Task: estimate the HSE06 hybrid DFT result for MnPd2Sn (Fm-3m).
Answer: magnetization M 1.14 μ_B/atom
Experiment gives it a saturation moment per atom of 1.058 μB (saturation magnetisation).

Task: estimate the r2SCAN meta-GGA result for the (100) surface of GdMnO3 (Pnma) (11.1 Å film) (remark: not the ground state).
Answer: magnetization M 2.20 μ_B/atom

Q: What does HSE12 give for Y₂CoSi₂ (C2/m)?
A: The magnetization M is 0.50 μ_B/atom.

Task: estimate the r2SCAN+rVV10 result for the CrIr₄ (001) surface (I4/m) (7.5 Å film).
Answer: magnetization M 0.37 μ_B/atom